Calculations on BiMoO3 (space group P1) with r2SCAN+rVV10 yield a ΔHf of -1.73 eV per atom.

Calculations on CoCO₃F (space group P2/m) with r2SCAN+U+rVV10 (remark: the magnetic order is undecided) yield a maximum local moment m_max of 2.65 μ_B, a net magnetization of 0.44 T and an E(lowest non-FM order) − E(FM) of 0.0 meV per magnetic atom.

With r2SCAN+U, we obtain for NiSc₃O₆ (space group P-3m1) (remark: the magnetic order is undecided) a magnetic moment of 0.10 μB/atom.

Calculations on CuHfO₃ (space group P2₁) with DFT (r2SCAN) yield a ΔHf of -2.53 eV per atom.

With DFT (r2SCAN), we obtain for SrZnAl₂S₅ (space group I4/mcm) a ΔHf of -1.22 eV per atom.

With DFT (r2SCAN), we obtain for LiScO2 (space group Pnma) a ΔHf of -3.21 eV per atom.

Calculations on CuGaP (space group Pmm2) (no spin) with r2SCAN+rVV10 yield a density of 5.33 g/cm^3, an atomisation energy per atom of 3.88 eV per atom and an electronic density of states at the Fermi level N(EF) of 0.117 per eV per atom.

Calculations on NaTiVO₅ (space group P2₁/c) (without spin polarization) with DFT (r2SCAN) yield a mean atomic volume of 13.0 Å³ per atom.

With r2SCAN+rVV10, we obtain for IrTeF₇ (space group C2) a density of 5.63 g/cm^3, a decomposition energy ΔEd (compound minus competing phases) of 115 meV/atom and an atomisation energy per atom of 3.66 eV per atom.

With DFT (r2SCAN), we obtain for FeCo₃(114) (space group Immm) a specific surface energy of 2.53 J/m2.

Calculations on CuCoIn₂Se₅ (space group P1) with r2SCAN+rVV10 yield a maximum local moment m_max of 0.79 μ_B, an absolute spin polarisation at the Fermi level of 17 % and an E(lowest non-FM order) − E(FM) of 12 meV per magnetic atom.

With r2SCAN with spin-orbit coupling in second variation, we obtain for FeIrGa (space group Pnma) a r2SCAN orbital moment on the atom with the largest magnetic moment of 0.065 μ_B.

With DFT (r2SCAN), we obtain for LaInGa₂O₆ (space group P2₁2₁2₁) a mean atomic volume of 12.0 Å³ per atom.

Calculations on Sc₂WTe₅ (space group P-1) with r2SCAN+rVV10 yield a density of 6.61 g/cm^3, a decomposition energy ΔEd (compound minus competing phases) of 41 meV/atom, an atomisation energy per atom of 4.57 eV per atom and an electronic density of states at the Fermi level N(EF) of 0.19 per eV per atom.

Calculations on Sr2Ga6O9S2 (space group R32) with r2SCANh yield a magnetic moment of 0.00 μB/atom.

Calculations on Y₂AgV₉S₁₈ (space group C2/m) with DFT (r2SCAN) (remark: the magnetic order is undecided) yield a maximum local moment m_max of 1.65 μ_B, a net magnetization of 0.24 T, an absolute spin polarisation at the Fermi level of 99 % and an E(lowest non-FM order) − E(FM) of -2 meV per magnetic atom.

Calculations on Th₂Tc₃Fe (space group C2/m) (u: 6.3, double counting: fixed, kelvin: 600) with PBEsol+DMFT at 600 K with U = 6.3 eV and a fixed double counting, paramagnetic yield an Eg (DMFT, paramagnetic) of 0.0 eV, a largest screened local moment along one axis from paramagnetic DMFT of 1.70 μ_B and a largest instantaneous local magnetic moment along one axis from DMFT of 2.30 μ_B.

With DFT (r2SCAN), we obtain for BaAlRhO₄ (space group P4/nmm) a mean atomic volume of 12.4 Å³ per atom.

With DFT (r2SCAN), we obtain for BaMgS₂ (space group Pnma) a B0 of 52 GPa.

Calculations on SrCuS₂O₆ (space group P-1) with DFT (r2SCAN) yield a mean atomic volume of 13.5 Å³ per atom.

Calculations on Cs₄Rb₄AuTl₆In₅ (space group R-3) with DFT (r2SCAN) yield an optical dielectric constant calculated with r2SCAN of 10.51.

With r2SCAN+rVV10, we obtain for Mn₂SBr₂ (space group P-3m1) a calculated band gap of 2.32 eV.

With r2SCAN+rVV10, we obtain for Ag₃ScZrTe₅ (space group P2₁/m) a density of 6.93 g/cm^3, a decomposition energy ΔEd (compound minus competing phases) of 22 meV/atom and an atomisation energy per atom of 3.91 eV per atom.

Calculations on wolframite-type MnMoO₄ with DFT (r2SCAN) yield a mean atomic volume of 11.2 Å³ per atom. In experiments on MnMoO4 (C2/m), the volume is 14.23 Å³/atom (diffraction).

With DFT (r2SCAN), we obtain for RbCeHgO3 (space group Imm2) (remark: the magnetic order is undecided) a magnetic moment of 0.00 μB/atom.

With DFT (r2SCAN), we obtain for Mg₃TaO₅ (space group I-4m2) a magnetic moment of 0.00 μB/atom.

Calculations on AuTaO₄ (space group P2₁/m) with the RPA on the rivals' mixture (on r2SCAN's orbitals) yield an energy above the mixture of competing phases (RPA) of -23 meV/atom.

Calculations on FeRu (space group Pm-3m) with DFT (r2SCAN) yield a density of 10.04 g/cm^3, a decomposition energy ΔEd (compound minus competing phases) of 55 meV/atom, an atomisation energy per atom of 5.43 eV per atom and an electronic density of states at the Fermi level N(EF) of 0.71 per eV per atom.

With DFT (r2SCAN), we obtain for BaMnTaN₃ (space group Cc) a mean atomic volume of 16.4 Å³ per atom.

Calculations on Ti4Ru3Cu3 (space group P21/m) with DFT (r2SCAN) yield a mean atomic volume of 13.7 Å³ per atom.

With the learned potential PET-MAD, at its own relaxed structure and not DFT's, we obtain for Sc4C5 (space group I4/mmm) an equilibrium volume predicted by a machine-learned interatomic potential of 12.41 Å³ per atom, a formation energy from a machine learning potential at its own optimized geometries of -0.555 eV per atom and a MLIP energy above competing phases (MLIP-relaxed structures) of 25 meV/atom.

With r2SCAN+rVV10, we obtain for Bi₂Mg₁₀Te₇ (space group Cmc2₁) a magnetic moment of 0.00 μB/atom.